With r²SCAN, we obtain for Ba2BiTaO6 (R-3) a crystal density of 8.00 g/cc, an energy relative to competing phases of 10 meV/atom and a cohesive energy of the solid of 5.91 eV per atom.

With r2SCAN+D4, we obtain for Zr3Te2 (I4/mmm) a crystal density of 6.75 g/cc, an energy relative to competing phases of 37 meV/atom and an electronic density of states at the Fermi level N(E_F) of 0.37 per eV per atom.

Calculations on Pb7Sb2F20 (P-1) with r2SCAN+rVV10 yield a crystal density of 7.26 g/cc, an energy relative to competing phases of 34 meV/atom and a cohesive energy of the solid of 4.10 eV per atom.

Experiment gives MgTe (phase not stated) a density of 3.86 g/cm³ (hexagonal). Calculations on MgTe (P4/nmm) with optB86b-vdW yield a crystal density of 4.09 g/cc and an energy relative to competing phases of 84 meV/atom.

With r²SCAN, we obtain for HfTiN2 (P4/mmm) a crystal density of 9.90 g/cc, an energy relative to competing phases of 46 meV/atom, a cohesive energy of the solid of 7.04 eV per atom and an electronic density of states at the Fermi level N(E_F) of 0.40 per eV per atom.

Calculations on Mg3InN (Pm-3m) with r²SCAN yield a crystal density of 4.04 g/cc, an energy relative to competing phases of 99 meV/atom, a cohesive energy of the solid of 2.89 eV per atom and an electronic density of states at the Fermi level N(E_F) of 0.26 per eV per atom.

Calculations on Mg6(NO3)(OH)7F4 (P21) with r2SCAN+rVV10 yield a crystal density of 2.48 g/cc, an energy relative to competing phases of 42 meV/atom and a cohesive energy of the solid of 4.44 eV per atom.

Calculations on CsVO3 (Pbcm) with r²SCAN yield a crystal density of 3.97 g/cc, an energy relative to competing phases of -24 meV/atom and a cohesive energy of the solid of 5.33 eV per atom.

Calculations on Sr4Sb2Se (Cc) with r2SCAN+rVV10 yield a crystal density of 4.76 g/cc, an energy relative to competing phases of 12 meV/atom and a cohesive energy of the solid of 3.86 eV per atom.

With r²SCAN, we obtain for CoO2 (Pnnm) a crystal density of 5.96 g/cc, an energy relative to competing phases of -11 meV/atom, a cohesive energy of the solid of 4.59 eV per atom and an electronic density of states at the Fermi level N(E_F) of 0.14 per eV per atom.

Calculations on Nb6GaGe (Pm-3) with r²SCAN yield a crystal density of 8.49 g/cc, an energy relative to competing phases of 51 meV/atom, a cohesive energy of the solid of 5.95 eV per atom and an electronic density of states at the Fermi level N(E_F) of 1.47 per eV per atom.

As measured, PbAl2O4 (P21) has a density of 5640 kg/m³. Calculations on PbAl2O4 (Ama2) with r²SCAN yield a crystal density of 5.42 g/cc, an energy relative to competing phases of 6 meV/atom and a cohesive energy of the solid of 5.77 eV per atom.

With r2SCAN+U, we obtain for Rb2CuOsO6 (I4/mmm) a crystal density of 6.20 g/cc.

Measurements on AlO(OH) (Pnma) find a density of 3.44 g/cm³ (diaspore, 298 K). With r²SCAN, we obtain for diaspore (AlO(OH)) a crystal density of 3.38 g/cc, an energy relative to competing phases of -22 meV/atom and a cohesive energy of the solid of 5.40 eV per atom.

Calculations on Co2Al4O9 (P-3c1) with r²SCAN yield a crystal density of 4.81 g/cc, an energy relative to competing phases of 32 meV/atom and a cohesive energy of the solid of 5.91 eV per atom.

Calculations on TiNbS4 (P2/m) with r2SCAN+rVV10 yield a crystal density of 3.85 g/cc, an energy relative to competing phases of 24 meV/atom, a cohesive energy of the solid of 5.35 eV per atom and an electronic density of states at the Fermi level N(E_F) of 0.39 per eV per atom.

With r2SCAN+rVV10, we obtain for CaGd2ThAs4 (P2/m) a crystal density of 7.04 g/cc, an energy relative to competing phases of 20 meV/atom, a cohesive energy of the solid of 5.33 eV per atom and an electronic density of states at the Fermi level N(E_F) of 0.06 per eV per atom.

Calculations on MgCdSb4 (C2) with r2SCAN+rVV10 yield a crystal density of 5.57 g/cc, an energy relative to competing phases of 28 meV/atom and a cohesive energy of the solid of 2.51 eV per atom.

With r²SCAN, we obtain for Ru3Rh3H4 (R-3m) a crystal density of 11.20 g/cc, an energy relative to competing phases of 120 meV/atom, a cohesive energy of the solid of 4.36 eV per atom and an electronic density of states at the Fermi level N(E_F) of 0.71 per eV per atom.

Calculations on Cr4O5S (P321) with r2SCAN+U yield a crystal density of 4.95 g/cc and an energy relative to competing phases of 116 meV/atom.

As measured, MgS (Fm-3m) has a cohesive energy of 4.04 eV per atom (with the zero-point energy taken out). As measured, MgS (NaCl type, Fm-3m) has a density of 2.66 g/cm³. Calculations on B3 MgS with r2SCAN+rVV10 yield a crystal density of 2.08 g/cc and a cohesive energy of the solid of 4.09 eV per atom.

Calculations on NaTaSe2 (P63/mmc) with r2SCAN+rVV10 yield a crystal density of 7.55 g/cc, an energy relative to competing phases of -17 meV/atom and a cohesive energy of the solid of 4.83 eV per atom.

Calculations on IrPt3Cu4As (Amm2) with r²SCAN yield a crystal density of 14.61 g/cc, an energy relative to competing phases of 153 meV/atom, a cohesive energy of the solid of 4.81 eV per atom and an electronic density of states at the Fermi level N(E_F) of 0.38 per eV per atom.

With r²SCAN, we obtain for KZr2Ni2BiSb2 (P3m1) a crystal density of 6.66 g/cc, an energy relative to competing phases of 15 meV/atom and a cohesive energy of the solid of 4.27 eV per atom.